First-principles data

- Ga$_{2}$NAs [P$\bar{4}$m2], shear strain of +3.38% between the [100] and [001] directions: revPBE frequency of the lowest Γ-point optical mode (negative values denote imaginary frequencies) 92.81 cm-1
- ordered Ge$_{0.875}$Si$_{0.125}$ [P3m1]: GGA-PBEsol frequency of the lowest Γ-point optical mode (negative values denote imaginary frequencies) 48.70 cm-1
- SnSi$_{5}$ [Imm2], -2% equibiaxial strain in (001): PET-OMAD-S (machine-learned potential) frequency of the lowest Γ-point optical mode (negative values denote imaginary frequencies) 77.27 cm-1
- ordered Ge$_{0.375}$Si$_{0.625}$ [Cm], -1.5% uniaxial deformation along [100]: GGA-PBEsol frequency of the lowest Γ-point optical mode (negative values denote imaginary frequencies) 73.77 cm-1
- delafossite YCuO$_{2}$ [R$\bar{3}$m], -0.5% uniaxial deformation along [0001]: GGA-PBE frequency of the lowest Γ-point optical mode (negative values denote imaginary frequencies) 120.7 cm-1
- AuAlSe2 [P3m1]: MACE-MPA-0 (machine-learned potential) frequency of the lowest Γ-point optical mode (negative values denote imaginary frequencies) 21.36 cm-1
- cubic boron monoarsenide [F$\bar{4}$3m], shear strain of +1.12% between the [110] and [001] directions: GGA-PBEsol frequency of the lowest Γ-point optical mode (negative values denote imaginary frequencies) 686.5 cm-1, mean electronic dielectric constant ε$_{∞}$ 9.879, polarization-averaged long-wavelength refractive index 3.143 [experiment: unstrained BAs (F-43m): refractive index 3.04 (at 908 nm, Fabry-Perot interference)]
- ordered Ge$_{0.75}$Si$_{0.25}$O$_{2}$ [C2], -1.6% equibiaxial strain in (010): GGA-PBE frequency of the lowest Γ-point optical mode (negative values denote imaginary frequencies) 64.06 cm-1, mean electronic dielectric constant ε$_{∞}$ 2.747, polarization-averaged long-wavelength refractive index 1.657
- GeSi4C5 [R3m]: SevenNet-l3i5 (machine-learned potential) frequency of the lowest Γ-point optical mode (negative values denote imaginary frequencies) 116.2 cm-1
- ordered Hf$_{0.25}$Zr$_{0.25}$Ti$_{0.5}$N [Pmmm], +1.6% (010) biaxial strain, out-of-plane dimension fixed: GGA-PBEsol frequency of the lowest Γ-point optical mode (negative values denote imaginary frequencies) 80.51 cm-1
- Y4AlN5 [R-3m]: MACE-MPA-0 (machine-learned potential) frequency of the lowest Γ-point optical mode (negative values denote imaginary frequencies) 74.93 cm-1
- ordered Cd$_{0.5}$Zn$_{0.5}$S$_{0.75}$Se$_{0.25}$ [P3m1], +0.5% equibiaxial strain in (0001): Stillinger-Weber (force field) frequency of the lowest Γ-point optical mode (negative values denote imaginary frequencies) 31.04 cm-1
- Ag2BiSbS4 [C2/m]: PET-OMat-S+D3(BJ) (machine-learned potential) frequency of the lowest Γ-point optical mode (negative values denote imaginary frequencies) -68.95 cm-1
- CuPt-ordered InAs$_{0.5}$Sb$_{0.5}$ [R3m]: DFT-LDA frequency of the lowest Γ-point optical mode (negative values denote imaginary frequencies) 36.28 cm-1
- CuPt-ordered GaAlAs2 [R3m]: GGA-PBE frequency of the lowest Γ-point optical mode (negative values denote imaginary frequencies) 65.64 cm-1
- NiCoAl$_{2}$ [P4/mmm]: GGA-PBEsol frequency of the lowest Γ-point optical mode (negative values denote imaginary frequencies) 186.6 cm-1